KInC2O6 (R-3, rhombohedral) by GGA-PBEsol => arithmetic mean of the Voigt and Reuss shear moduli 24.05 GPa, aggregate Young's modulus Y (VRH) 62.50 GPa, elastic stiffness constant C11 119.8 GPa, elastic stiffness constant C12 39.80 GPa, elastic stiffness constant C13 35.21 GPa
titanium dioxide (TiO2) (C2/m, monoclinic) by r2SCAN+D3(BJ)-ATM => mean electronic dielectric constant ε_∞ 5.619, directionally averaged long-wavelength refractive index 2.370; vs observed: TiO2 (P42/mnm): electronic permittivity 6.34 (average over crystal directions); TiO2 (anatase, I41/amd): refractive index 2.5612 (at 589.3 nm)
TaSn3S5Te2Se (Pm) by HSE06 hybrid DFT => N(E) within ~0.4 eV of E_F 0.137 states/eV per atom
MnSeF (P3m1, trigonal), +2.25% shear strain between [11-20] and [1-100] by MS-PBEl => N(E) within ~0.2 eV of E_F 0.323 states/eV per atom, average Fermi velocity 3.191 10⁵ m/s, spin polarization around the Fermi energy 100 %, largest local spin magnetic moment μ_spin 4.110 μ_B
InAl3As4 (Amm2) by GFN1-xTB (tight binding) => atomic volume 22.1 Å³ per atom
ZrInSeS (R3m, rhombohedral) by GGA-PBEsol => bulk modulus B_0 43 GPa
PN (C2/m) by DFT-LDA (remark: doubtful: it relaxed to a cell whose proportions differ from the given one's by over 8%) => atomic volume 17.8 Å³ per atom
Sr2CaCu (P4mm, tetragonal), on the lattice of Sr2CaAu by r2SCAN meta-GGA => mean nearest-neighbour distance 3.366 Å, average Cu-site bond length (8 nearest neighbors) 3.233 Å